DFT results

When layered double perovskite BaLaCo2O6 is calculated with PBE, the atomic volume is 11.7 Å3/atom.
We ran PET-OMat-S (machine-learned potential) on zinc-blende Si0.5Ge0.5 (F-43m) (sheared by +1.12% between the [110] and [001] axes) (remark: without LO-TO splitting) and found that its highest phonon wavenumber at q = 0 (without LO–TO splitting) is 400 cm^-1. In the lab, Si0.5Ge0.5 (diamond-type random alloy, Fd-3m) shows a highest zone-centre phonon of 490 cm⁻¹ (film, 300 K, Raman scattering).
We ran MS2 on ordered CdSe0.5Te0.5 (P4/mmm) and found that its electronic density of states near the Fermi level (within about 0.2 eV) is 0.310 states/eV per atom and its mean Fermi speed is 4.448 10⁵ m/s.
We ran HSE06@PBE on WMoSTe3 (P3m1) ([1-100] axis strained by +2%, remaining dimensions unchanged) and found that its calculated electronic band gap is 0.71 eV.
When W4Nb (R-3m) is calculated with PBEsol, the ρλ product along [001] is 8.394 10⁻¹⁶ Ω m².
We ran LDA on In2SbBi (P4mm) (uniaxial strain ∥ [100]: +1.5%) and found that its electronic density of states near the Fermi level (within about 0.2 eV) is 0.292 states/eV per atom and its mean Fermi speed is 6.420 10⁵ m/s.
When ordered Sn1.5Si3.5C (P3m1) (P = 4 GPa) is calculated with PET-OMAD-S (machine-learned potential), the atomic volume is 19.8 Å3/atom.
When HfNb3WC5 (R3m) ((0001) in-plane biaxial strain of -0.5%) is calculated with PBEsol, the out-of-plane strain normal to (0001) is 0.361 %.
We ran PBEsol on Ta3VO10 (Pm) (P = 20 GPa) and found that its harmonic mean of the directional hole effective masses is 2.105 m₀.
We ran PBEsol on a two-dimensional structure of CdCl2 and found that its E_form is -1.15 eV per atom.
When CaMgAsI (Pmm2) is calculated with PBE+D3, the E_form is -0.95 eV per atom.
We ran optB88-vdW on ordered Sn0.2Si0.8 (R3m) (using the GeSi4 cell parameters) and found that its electronic density of states near the Fermi level (within about 0.2 eV) is 0.065 states/eV per atom.